Simulation summary

formula	symmetry	theory	volume [Å³ per atom]	observed
NaO6SbSr3	R-3c	r²SCAN	15	-
Gd2O14S2Te2Zn	P-1	r²SCAN	14	-
Tl2HgSnSe4 (thallium mercury tin selenide)	I-42m	r2SCAN+rVV10	28	-
Cu3EuO8Pb2Sr2	P4/mmm	r²SCAN	14	-
matlockite-type BrFPb	-	r²SCAN	23	volume = 22.10 Å³/atom (diffraction)
Li2In2SiS6	Cc	r²SCAN	22	volume = 21.87 Å³/atom (296 K, diffraction)
monoclinic LiO3V	-	r²SCAN	12	-
Ca2MoO5 (calcium molybdenum oxide)	C2	r²SCAN	15	-
Ba3Mo2O9 (barium molybdenum oxide)	R-3c	r²SCAN	15	-
Cu2GaAlSe4 (copper gallium aluminum selenide)	I-42m	r²SCAN	22	-
AlAsO4	I-4	r²SCAN	16	AlAsO4 (P3121): volume = 13.61 Å³/atom (173 K, diffraction)
CsYbS2 (cesium ytterbium sulfide)	R-3m	r2SCAN+rVV10	28	-
CaAg2Te2 (calcium silver telluride)	P-3m1	r2SCAN+rVV10	27	-
CaPd3O4	Pm-3n	r²SCAN	12	volume = 11.86 Å³/atom (diffraction)
tetragonal As2O5	-	r²SCAN	12	As2O5 (P212121): volume = 12.07 Å³/atom (diffraction)
Ag2GeHgS2Se2	C2	r2SCAN+rVV10	24	-
Nb5N6 (niobium nitride)	P63/mcm	r²SCAN	11	volume = 11.02 Å³/atom (diffraction)
MgCd3Te4	Amm2	r2SCAN+rVV10	34	-
montebrasite (AlHLiO5P)	-	r²SCAN	9	volume = 8.90 Å³/atom (diffraction)
SrMgZnF6	P-31c	r²SCAN	14	-
Sc2Pd3Cu intermetallic	P-3m1	r²SCAN	16	-
NbAs (niobium arsenide)	I41md	r²SCAN	18	volume = 17.39 Å³/atom (diffraction)
K2NiAs2 (potassium nickel arsenide)	Cmcm	r2SCAN+rVV10	26	volume = 26.32 Å³/atom (diffraction)
CdZn3O4 (cadmium zinc oxide)	Pmn21	r²SCAN	13	-